First-principles data

When Ru3NiSi2 [#115] is calculated with DFT-LDA, the mean atomic volume is 13.6 Å³/atom.

We ran r²SCAN on Mn2Fe4Al3Sn3 [#44] and found that its density of electronic states g(E) within roughly 0.4 eV on either side of the Fermi level is 0.496 states/eV per atom, its spin polarization ratio near the Fermi energy is -35.66 %, its highest Γ-point phonon frequency of the simulation cell is 357.6 cm⁻¹, its maximum site-projected spin moment is 2.976 Bohr magnetons and its MnFe2Sn3–MnFe2Al3 mixing energy (Cmmm endmembers as reference) is -2.955 meV atom⁻¹.

When ordered ZnSe0.5Te0.5 [#156] is calculated with r²SCAN, the electron effective mass m* is 0.13 m_0.

We ran GGA-PBEsol on MgGa2Se4 [#121] and found that its electron effective mass m* is 0.13 m_0.

We ran r²SCAN on Co2NiGe2 [#160] (ε_[11-20] = +0.8%, uniaxial) and found that its a-axis length is 3.873 Å, its unit cell dimension c is 13.52 Å, its ρ_calc is 9.071 g/cc, its mean nearest-neighbour (NN) spacing is 2.348 Å, its shortest bond length from Ni to its first coordination sphere is 2.354 Å and its longest Ni bond length in the first coordination shell is 2.987 Å.

When Na2BaO2 [P-3m1] is calculated with DFT-LDA (remark: doubtful: it includes the strain energy of another functional's geometry), the enthalpy of formation is -1.96 eV atom⁻¹.

When CsSiS3 [#2] (ε_[100] = -1.5%, uniaxial) is calculated with WC, the calculated minimum vertical band gap is 2.373 eV.

We ran HSE on ordered Mg0.25Hg0.75S [#156] (+2.25% shear, axes [1-100] and [0001]) (remark: without LO-TO splitting) and found that its top zone-centre optical mode is 349 cm⁻¹.

We ran r²SCAN on YAu5 [F-43m] and found that its mean atomic volume is 19.5 Å³/atom.

When GaAl2N2As [#4] is calculated with GGA-PBEsol, the electron effective mass m* is 0.19 m_0.

We ran HSE on BaAgI2Br [#5] and found that its calculated minimum vertical band gap is 3.924 eV.

We ran r²SCAN on Zr6PtAg [#200] and found that its ρ_calc is 8.514 g/cc, its mean nearest-neighbour (NN) spacing is 2.778 Å, its a-axis length is 5.494 Å and its avg. NN distance at the Ag site (12 neighbors) is 3.086 Å.

When Ag2ZnSiS2Se2 [#5] is calculated with DFT-LDA (remark: doubtful: it includes the strain energy of another functional's geometry), the enthalpy of formation is -0.39 eV atom⁻¹.

We ran HSE06+D3 on HfS3 [#11] (+1.8% shear, axes [100] and [010]) and found that its lowest zone-centre optic mode frequency (negative when imaginary) is 70.04 cm⁻¹.

When gamma-CuTi-type TiAg is calculated with TM, the mean atomic volume is 16.9 Å³/atom. In the lab, TiAg (P4/mmm) shows a volume of 17.17 Å³/atom (diffraction).

We ran GFN1-xTB (tight binding) on epsilon-CoSi (ε_[111] = +1.5%, uniaxial) and found that its mean atomic volume is 11.5 Å³/atom.